First-principles data

GW (G₀W₀@r2SCAN) gives SiH<sub>8</sub> (No. 119) (under 2 GPa) a theoretical bandgap of 10.39 eV.
r2SCAN+D3(BJ) predicts that C16H10ZnN4S4 (C2) has a theoretical bandgap of 2.90 eV.
TASK predicts that CaY<sub>3</sub>Al<sub>8</sub> (No. 160) has a theoretical bandgap of 0.00 eV.
vdW-DF2 predicts that LaCr<sub>2</sub>SiGeC (No. 99) has a theoretical bandgap of 0.00 eV.
GGA-PBEsol predicts that HfTi2GeO8 (Cmmm) (on the lattice of HfSn2GeO8) has a theoretical bandgap of 1.59 eV.
GW (G₀W₀@r2SCAN) gives epsilon-Bi<sub>2</sub>O<sub>3</sub> (No. 56) (-1% [100] uniaxial strain) a theoretical bandgap of 3.24 eV. Experiment gives unstrained Bi2O3 (P21/c) a band gap of 2.8 eV (approximate).
HSE06 hybrid DFT gives Ba<sub>3</sub>SrO<sub>4</sub> (No. 65) a theoretical bandgap of 3.39 eV.
HSE06 hybrid DFT predicts that C<sub>5</sub>FeSe<sub>5</sub> (No. 15) (+2% biaxial strain parallel to (100), zero out-of-plane strain) has a theoretical bandgap of 2.27 eV.
r2SCAN meta-GGA gives Ti<sub>4</sub>MoGeSi<sub>2</sub> (No. 44) ((001) biaxial strain, ε = +1.2%) a theoretical bandgap of 0.00 eV.
AM05 gives Hf4N (Cmce) a theoretical bandgap of 0.00 eV.
B3PW91 predicts that C2H2N2O (Pnma) has a theoretical bandgap of 5.68 eV.
rVV10 predicts that C<sub>8</sub>H<sub>6</sub>F<sub>3</sub>NO (No. 2) (under 1.5 GPa) has a theoretical bandgap of 3.18 eV.
LAK predicts that ScInN<sub>2</sub> (No. 8) has a theoretical bandgap of 1.56 eV.
optB88-vdW gives Ca<sub>2</sub>Cu<sub>6</sub>P<sub>5</sub> (No. 139) a theoretical bandgap of 0.00 eV. In experiments on Ca2Cu6P5 (I4/mmm), the band gap is 0 eV (a metal, no gap).
SCAN0 gives Mg3Zn3S2Se4 (P3m1) a theoretical bandgap of 3.91 eV.
r2SCAN meta-GGA gives RhGa (No. 198) ((001) biaxial strain, ε = +2%) a theoretical bandgap of 0.00 eV.
r2SCAN meta-GGA gives LiSeAsS (Cm) (-0.5% biaxial strain in the (100) plane) a theoretical bandgap of 0.73 eV.
evGW0@r2SCAN predicts that Mg2CdZnTe4 (Cm) (-1% uniaxial strain along [001]) has a theoretical bandgap of 2.77 eV.
N12 gives TiPt2S5Se (P3m1) (+2% biaxial strain in the (0001) plane, other dimensions held) a theoretical bandgap of 0.15 eV.
GGA-PBEsol predicts that In<sub>3</sub>AlO (No. 221) (cell parameters taken from Sc<sub>3</sub>AlO) has a theoretical bandgap of 0.00 eV.
GGA-PBEsol predicts that Ag2GaBSe4 (Ama2) has a theoretical bandgap of 0.00 eV.
HSE06 hybrid DFT predicts that Cd3Hg5S4Se4 (P3m1) has a theoretical bandgap of 0.30 eV.
r2SCAN meta-GGA predicts that CdHgZn<sub>2</sub>S<sub>3</sub>Se (No. 8) has a theoretical bandgap of 1.21 eV.
HSE06+D3 predicts that SnH<sub>2</sub>F<sub>2</sub> (No. 15) (remark: doubtful: it relaxed to a cell whose proportions differ from the given one's by over 8%) has a theoretical bandgap of 6.93 eV.